| Crystal | Space group | System | Method | Remark | Result | observed |
|---|---|---|---|---|---|---|
| hexagonal lithium antimonide | P6$_3$/mmc, hexagonal | - | optB88-vdW | - | cell volume per atom 20 Å³/atom | volume = 19.88 Å³/atom (diffraction) |
| PZT 50/50 | Pmm2, orthorhombic | - | PBEsol | doubtful | electron band mass 1.00 m_0 | - |
| HfSe | P-6m2 | on the lattice of HfS | PBEsol | - | lowest zone-center optical phonon frequency (negative if imaginary) 265.5 cm^-1 | - |
| Al$_2$AsSb | R3m, rhombohedral | +0.75% biaxial strain in the (0001) plane | MACE-MPA-0 (machine-learned potential) | - | lowest zone-center optical phonon frequency (negative if imaginary) 60.10 cm^-1 | - |
| MoNb | Pm$\bar{3}$m, cubic | - | WC | - | DOS within ~0.2 eV of E$_F$ 0.562 states/eV per atom; ⟨v$_F$⟩ 8.688 10⁵ m/s | - |
| O$_6$PbRu$_2$Zr | P4/mmm, tetragonal | - | LDA | - | net magnetization 0.0 μB per atom | - |
| GaInMgO$_4$ | R3m, rhombohedral | +3.6% shear strain between [1-100] and [0001] | PBE | - | E$_{strain}$ 3.101 meV atom⁻¹; τ 2.211 GPa | - |
| GeHfMg$_2$O$_6$ | Cc, monoclinic | - | MS2 | - | electron band mass 0.41 m_0 | - |